Computed values

formula, symmetry, case, theory, remark, result, measured
Ge2TeSe, R-3m, -, r²SCAN+rVV10, -, net magnetization 0.00 μB/atom, -
half-Heusler TiPtSb, -, -, r²SCAN+rVV10, -, net magnetization 0.33 μB/atom, -
Cs4PbSF4, Cm, -, HSE06, -, calculated electronic band gap 1.86 eV, -
wolframite-type gallium tantalate, P2/c, -, r2SCAN, -, ion-clamped dielectric constant (r²SCAN) 4.63, -
rock-salt calcium oxide, Fm-3m, -, r2SCAN, -, total (electronic + ionic) dielectric constant 14.0, "static permittivity 11.8 (283 K, dielectric measurement at 2 MHz)"
Li2Hg, P6/mmm, -, r2SCAN, -, formation enthalpy -0.28 eV atom⁻¹, -
Y2OS2, P21/c, -, r2SCAN, -, ε∞ 5.74; lowest optical phonon frequency ω_opt(Γ) 84 cm^-1; frequency of the highest optical mode at the Γ point (LO–TO splitting included) 516 cm^-1, -
ThRh2Ge2, P4/nmm, -, linear response in r²SCAN, -, λ 0.71, -
Hf3B2N2, R-3m, -, r2SCAN, -, formation enthalpy -1.53 eV atom⁻¹, -
CsCl-type ScRu, -, -, r2SCAN, -, spectrally averaged (700–1350 nm) volume-normalised absorption of a small nanosphere in water 10.1 μm² per μm³; spectrally averaged (400–700 nm) volume-normalised absorption of a small nanosphere in water 15.3 μm² per μm³, -
KNaZn2P2, Pmma, -, "r²SCAN, of the electrons alone, at long wavelengths", -, n_max − n_min 0.773; index of refraction 2.708, -
CaY2C6, C2/m, -, r2SCAN, -, atomic volume 14.3 Å3/atom, -
potassium trichloride, C2/m, -, r²SCAN+rVV10, -, net magnetization 0.00 μB/atom, -
zirconium trichloride, P-1, -, r²SCAN+D4, -, density ρ 3.23 g/cm³; ΔE vs. competing phases 26 meV/atom, ZrCl3 (phase not stated): density 3 g/cm³ (291 K)
ZrTcSb, Pnma, -, r2SCAN, -, density ρ 8.77 g/cm³; crystal binding energy relative to isolated atoms 5.33 eV atom⁻¹; DOS at the Fermi level 0.196 per eV per atom, -
LiMg2Sb, Fm-3m, -, "r²SCAN, from the optical spectrum", -, Drude plasma energy ħω_p 6.21 eV, -
Zr3Ru3As2P, P-62m, -, PBEsol with the coupling to phonons, -, electronic heat capacity coefficient γel 31.96 mJ/(mol K²), -
Sr2ScAsO6, I4/m, -, PBEsol, -, net magnetization 0.00 μB/atom, -
Mo3Si4, I4/mmm, -, PBEsol, -, atomic volume 13.6 Å3/atom, -
KSnP, R3m, -, HSE06, -, calculated electronic band gap 1.45 eV, -
NaCuSe, P4/nmm, -, "r²SCAN, with polar phonons by Feynman's polaron", -, effective mass of the large electron polaron 0.132 m_0; large-polaron mass m_pol (holes) 0.905 m_0, -
CsGa2OF5, I41md, temperature: 300, "self-consistent phonons (a learned potential corrected by r²SCAN, on DFT's structure as the potential relaxed it when warm)", -, "lowest static mode wavenumber in the superlattice at 300 K from SCPH using an r2SCAN-corrected machine-learned force field 35 cm^-1; SCPH static frequency of the lowest cell-doubling phonon at 300 K with an r2SCAN-corrected MLIP 35 cm^-1; static-limit frequency of the softest q = 0 optical phonon at 300 K from SCPH with a machine-learned force field corrected to r²SCAN 52 cm^-1; static frequency of the softest zone-centre optic mode, when that mode is polar, from SCPH at 300 K using an r²SCAN-corrected interatomic potential 52 cm^-1; degree of anharmonicity at 300 K (SCPH, machine-learned potential corrected to r2SCAN) 0.26; V(300 K) from SCPH with an ML potential corrected to r²SCAN 14.60 Å3/atom", -
Pd7Be, R3, -, r2SCAN, -, formation enthalpy -0.10 eV atom⁻¹, -
CdReCO6, P-1, -, r2SCAN, -, calculated electronic band gap 3.52 eV, -
LiAsF6, Fm-3m, -, r²SCAN+rVV10, without LO-TO splitting, highest-frequency Γ mode without LO–TO splitting 711 cm^-1, "LiAsF6 (R-3): highest zone-centre phonon 712 cm⁻¹ (powder, infrared absorption)"
bismuth telluroiodide, P-3m1, -, r²SCAN+rVV10, -, density ρ 6.68 g/cm³; ΔE vs. competing phases -30 meV/atom; crystal binding energy relative to isolated atoms 2.58 eV atom⁻¹, BiTeI (P3m1): density 6.91 g/cm³
chromium hexafluoride, R-3, -, mBJ, -, calculated mBJ band gap indirectness (E_dir − Eg) 0.04 eV, -
cesium metaarsenite, Ama2, -, r²SCAN+rVV10, -, density ρ 4.14 g/cm³; ΔE vs. competing phases 24 meV/atom; crystal binding energy relative to isolated atoms 4.03 eV atom⁻¹, -
AlAsF6, R-3, gap: G0W0, "the Bethe-Salpeter equation (on r²SCAN's bands, from G0W0's gap)", -, calculated lowest dipole-allowed excitonic transition energy (using the G_0W_0 gap) 6.81 eV, -
cubic titanium disulfide, -, -, r²SCAN+D4, -, atomic volume 19.4 Å3/atom, TiS2 (C2/m): volume 39.12 Å³/atom (diffraction)
Ra3Al2Sn2, Immm, -, r2SCAN, -, "r2SCAN plasma frequency 1.96 eV; r2SCAN resistivity of a square wire of width 8 nm at 300 K 72.7 uOhm cm; phonon-limited resistivity at 77 K from the Ziman formula (r2SCAN) 17.90 uOhm cm; phonon-limited (1/ρ)(dρ/dT) at T = 300 K from r2SCAN 0.35 % per K; electron transport lifetime τtr at 300 K (Drude model, r2SCAN) 14.1 fs; electrical resistivity anisotropy ratio (max/min) 13.25", -
antimony oxybromide, Pmn21, -, r²SCAN+D4, -, formation enthalpy -1.10 eV atom⁻¹, -